With DFT (PBE), we obtain for Ca2Co3Sb4 in I4/mmm a largest spin moment on one atom of 0.960 μB.

Calculations on WOs2Al in Fm-3m with PET-OMat-S (machine-learned potential) yield a formation energy of -0.1 eV per atom.

With PW91, we obtain for PtAgCu2 in P2 (on the lattice of NiAgCu2) a density of states within about 0.2 eV of the Fermi level of 0.338 states/eV per atom.

Calculations on WMoSe2Te2 in P3m1 (-0.8% uniaxial strain along [1-100]) with PBE+D3(BJ) yield an energy relative to the unstrained cell of 0.708 meV/atom and a uniaxial stress, positive in tension of -1.295 GPa.

Calculations on Ag3I2Br in P-6m2 with DFT (PBEsol) yield a mean electron effective mass of 0.14 electron masses.

With PBE+U, we obtain for Ca4VMn2O10 in I4/mmm a volume of 12 Å³ per atom.

With DFT-LDA, we obtain for beta′-MoO3 in P21/c a calculated band gap of 1.5 eV. When MoO3 (orthorhombic layered, Pnma) is measured, the band gap is 3.0 eV.

Calculations on HfSi7C8 in P3m1 with DFT-LDA yield a density of 4.533 g/cm³, a mean distance to the nearest neighbour of 1.897 Å, a lattice constant a of 3.107 Å, a lattice constant c of 20.65 Å and a mean distance from the Hf site to its 4 nearest neighbours of 2.085 Å.

With PW91, we obtain for W2Ga3 in P4/m a density of states within about 0.2 eV of the Fermi level of 0.476 states/eV per atom.

Calculations on SnSi3CGe3 in Cm with SevenNet-0 (machine-learned potential) yield a volume of 20 Å³ per atom.

Calculations on YAl3N4 in Pm with DFT (PBEsol) yield a formation energy of -1.6 eV per atom.

Calculations on ordered Sn0.25Si0.75O2 in C2 (+3% biaxial strain in the (001) plane, other dimensions held) with DFT (PBEsol) yield an energy relative to the unstrained cell of 1.615 meV/atom and a mean in-plane stress, positive in tension of 0.761 GPa.

With MACE-MPA-0 (machine-learned potential), we obtain for Ba2PbHfO6 in P4/mmm (remark: without LO-TO splitting) a highest zone-center phonon frequency of 681 cm⁻¹.

Calculations on PbZrO3 in I4/m with MACE-MPA-0 (machine-learned potential) yield a formation energy of -2.6 eV per atom.

With GFN1-xTB (tight binding), we obtain for an isolated sheet of W2MoS6 (+4.8% uniaxial strain along a shortest lattice vector, other dimensions held) a mean electron effective mass of 0.44 electron masses.

With DFT (PBE), we obtain for Hf3Zr3Ti2O16 in C2 (-1% biaxial strain in the (010) plane) a longest distance from Ti to its first shell of neighbours of 1.925 Å and a strain normal to the (010) plane of 0.700 %.

Calculations on an isolated sheet of HfSeTe with r2SCAN meta-GGA yield an ionization potential of 5.0 eV.

Calculations on SrAl2TiO6 in Imm2 with r2SCAN meta-GGA (remark: doubtful: it includes the strain energy of another functional's geometry) yield a formation energy of -3.2 eV per atom.

With DFT-LDA, we obtain for In2CdS4 in Fd-3m a density of 5.010 g/cm³, a mean distance to the nearest neighbour of 2.528 Å, a lattice constant a of 10.76 Å and a mean distance from the In site to its 6 nearest neighbours of 2.596 Å. Experimentally, In2CdS4 (Fd-3m) has a density of 4.93 g/cm³ (spinel) and a = 10.819 Å (spinel).

Calculations on beta-brass (CuZn) in Pm-3m with LDA (VWN) (remark: doubtful) yield a mean Fermi velocity of 13.60 10⁵ m/s.

With r2SCAN meta-GGA, we obtain for an isolated sheet of HfTiS2Se2 (+0.5% uniaxial strain along a shortest lattice vector) a transverse strain in the plane of -0.140 %.

Calculations on Si2Al3 in Immm with r2SCAN meta-GGA yield a density of states within about 0.2 eV of the Fermi level of 0.395 states/eV per atom.

Calculations on MgZn2O3 in P3m1 (-2% biaxial strain in the (0001) plane) with rigid-ion Morse (force field) yield a lowest optical phonon at the zone centre (negative if imaginary) of 50.54 cm⁻¹.

Calculations on LuRu3C in Pm-3m (-1.2% biaxial strain in the (110) plane) with SevenNet-0 (machine-learned potential) yield a volume of 14 Å³ per atom.